First-principles data

Crystal & Space group & experiment & Method & Remark & Mean atomic volume [Å3/atom] \\
\hline
Li4AsVO6 & C2 & - & DFT-PBE & - & 9 \\
anti-CdCl2-type Cs₂O & - & volume 33.10 Å³/atom (diffraction) & BLYP & doubtful: it relaxed to a cell whose proportions differ from the given one's by over 8% & 42 \\
tetragonal Mo₅CrSi₂ & No. 115 & - & MACE-MPA-0 (machine-learned potential) & - & 15 \\
orthorhombic Co₂PdPt & No. 47 & - & EAM (force field) & - & 13 \\
Pb3GeTeSe3 & Cm & - & DFT-PBE & - & 31 \\
orthorhombic In₃PSb₂ & No. 25 & - & DFT-r2SCAN & - & 32 \\
tetragonal AuHf₂ & No. 139 & volume 20.19 Å³/atom (diffraction) & DFT-PBEsol & - & 20 \\
monoclinic Zr₂HfS₄Se₂ & No. 8 & - & PET-OMat-S+D3(BJ) (machine-learned potential) & - & 23 \\
alpha-Cr & - & volume 11.99 Å³/atom (diffraction) & DFT-PBEsol & doubtful & 11 \\
monoclinic Ti₂CaBaO₆ & No. 8 & - & MACE-MPA-0 (machine-learned potential) & - & 13 \\
trigonal CrCl₃ & No. 153 & volume 22.60 Å³/atom (diffraction) & rev-vdW-DF2 & - & 24 \\
BiSbTe3 & R3m & - & SevenNet-0+D3(BJ) (machine-learned potential) & - & 32 \\
hexagonal PbCdNi₂ & No. 187 & - & DFT-PBE & - & 18 \\
rhombohedral BiNa₂SbO₆ & No. 146 & - & MACE-MPA-0+D3(BJ) (machine-learned potential) & - & 14 \\
orthorhombic IrRhCo₂ & No. 25 & - & PET-OMat-S (machine-learned potential) & - & 13 \\
Rh2O3(II)-type Al₂O₃ & - & Al2O3 (R-3c): volume 8.47 Å³/atom (diffraction) & SevenNet-0 (machine-learned potential) & - & 9 \\